Simulation summary

Within rVV10, PdO2 [P-3m1] (remark: doubtful: it relaxed to a cell whose proportions differ from the given one's by over 8%; without LO-TO splitting) is found to have a top zone-centre optical mode of 546 cm^-1.
Within LDA+SOC, Rh₂CuPb [Fm-3m] (remark: without LO-TO splitting) is found to have a top zone-centre optical mode of 194 cm^-1.
Ba₄Cu [Pm-3m] was studied in r²SCAN (remark: without LO-TO splitting), where its top zone-centre optical mode equals 108 cm^-1.
Pd₂Au₂Zn [I4/mmm] was studied in r²SCAN (remark: without LO-TO splitting), where its top zone-centre optical mode equals 215 cm^-1.
Within EAM (force field), Cu₂Pt₃ [P-3m1] (remark: without LO-TO splitting) is found to have a top zone-centre optical mode of 238 cm^-1.
alpha-TeO₂ (biaxial ε∥ = -1%, (110) plane) was studied in r²SCAN (remark: without LO-TO splitting), where its top zone-centre optical mode equals 778 cm^-1. In the lab, unstrained TeO2 (P43212) shows a highest zone-centre phonon of 786 cm⁻¹ (single crystal, 85 K, Raman scattering).
Within DFT-LDA, LaS2 [C2/m] (remark: without LO-TO splitting) is found to have a top zone-centre optical mode of 423 cm^-1.
ordered In₀.₅Al₀.₅As₀.₅Sb₀.₅ [Pmm2] (uniaxial [010] strain of +2.4%) was studied in MACE-MPA-0 (machine-learned potential) (remark: without LO-TO splitting), where its top zone-centre optical mode equals 309 cm^-1.
FeCd₂Ag [P4/mmm] was studied in GGA-PBEsol (remark: without LO-TO splitting), where its top zone-centre optical mode equals 206 cm^-1.
Within r²SCAN, Ag₂HgPbS₂Se₂ [Fmm2] (remark: without LO-TO splitting) is found to have a top zone-centre optical mode of 261 cm^-1.
ZnGaAlSe₃Te [P1] was studied in PET-OMAD-S (machine-learned potential) (remark: without LO-TO splitting), where its top zone-centre optical mode equals 353 cm^-1.
Cs2SrSnTe4 [I-42m] was studied in HSE12s (remark: without LO-TO splitting), where its top zone-centre optical mode equals 187 cm^-1.
Within GGA-PBEsol, MnInNO [Pmc2₁] (at the lattice parameters of MgInNO) (remark: without LO-TO splitting) is found to have a top zone-centre optical mode of 512 cm^-1.
Within SG4, LiSrP [P-6m2] (biaxial ε∥ = +2.4%, (11-20) plane) (remark: without LO-TO splitting) is found to have a top zone-centre optical mode of 432 cm^-1.
Within r2SCAN+D3(BJ), 3R-MoSe₂ (remark: without LO-TO splitting) is found to have a top zone-centre optical mode of 354 cm^-1. Experimentally, MoSe2 (2H, P63/mmc) has a highest zone-centre phonon of 353 cm⁻¹ (few layers, film, 2 layers, 300 K, confocal Raman).
Within GGA-PBEsol, Ba₂CdIn₂O₆ [C2/m] (remark: without LO-TO splitting) is found to have a top zone-centre optical mode of 649 cm^-1.